Formula	Symmetry	Case	Functional	Remark	Average volume per atom [Å³ per atom]	expt.
NiSi2	Fm-3m	-	OFR2	-	13	volume = 13.17 Å³/atom (diffraction)
InAlN2	I-42d	-0.5% uniaxial strain along [001]	r2SCAN meta-GGA	-	13	-
AlBN$_2$	Pmn2$_1$, orthorhombic	-0.5% biaxial strain in the (001) plane	PET-MAD-S 1.6+D3(BJ) (machine-learned potential)	-	8	-
ordered In$_{0.2}$Al$_{0.8}$As$_{0.8}$Sb$_{0.2}$	R3m, rhombohedral	-	GFN1-xTB (tight binding)	-	23	-
YNbGe	P4/nmm	-	r2SCAN meta-GGA	-	21	-
Cu2ZnGeTe4	I-42m	+0.75% uniaxial strain along [100]	PET-MAD-S 1.6 (machine-learned potential)	-	27	-
GeSn2Te3	P-3m1	-	HSE06 hybrid DFT	-	30	-
MoC (molybdenum monocarbide)	Cmcm, orthorhombic	at 12 GPa	vdW-DF2	-	11	-
ordered In$_{0.5}$Al$_{0.5}$P$_{0.75}$As$_{0.25}$	P$\bar{4}$m2, tetragonal	+1.5% uniaxial strain along [110]	mBEEF	-	24	-
SnTi$_2$	P6$_3$/mmc, hexagonal	-	HSE12	-	18	volume = 17.81 Å³/atom (diffraction)
Ag$_3$AuCs$_6$I$_2$	I4mm, tetragonal	-	AM05	-	44	-
ordered Ta$_{0.5}$Nb$_{0.5}$As$_{0.5}$P$_{0.5}$	Pmm2, orthorhombic	-	r2SCAN meta-GGA	-	17	-
TiAs	P63/mmc	+4.5% uniaxial strain along [11-20]	GGA-PBEsol	-	17	-
At$_2$Cl$_2$Cs$_2$Pb	I4/mmm, tetragonal	-2% uniaxial strain along [110]	DFT-LDA	-	41	-
Bi$_2$O$_2$S (bismuth oxysulfide)	Pnnm, orthorhombic	-	optB88-vdW	-	18	-
AgLa$_3$O$_6$	P2/m, monoclinic	-	GGA-PBEsol	-	15	-
NbS$_2$ (niobium disulfide)	R$\bar{3}$m, rhombohedral	-1.5% biaxial strain in the (0001) plane	GFN1-xTB (tight binding)	-	16	-
Al$_4$Co$_5$Si	P4/mmm, tetragonal	-	r2SCAN meta-GGA	doubtful	11	-
Cd2Mg5O7	R3m	-	r2SCAN meta-GGA	-	13	-
BrINbTe$_2$	P$\bar{1}$, triclinic	-	rev-vdW-DF2	-	32	-
CuHgLiPbTe$_4$	I$\bar{4}$, tetragonal	-	HSE06 hybrid DFT	-	32	-
Lu3GaC2F4	Cm	-	GGA-PBEsol	doubtful: two programs disagree under PBEsol	15	-
IrSnTa	F$\bar{4}$3m, cubic	-	r2SCAN meta-GGA	-	20	-
Cs$_2$Mg$_2$SnTe$_4$	C2/m, monoclinic	-	PBEsol+U	-	37	-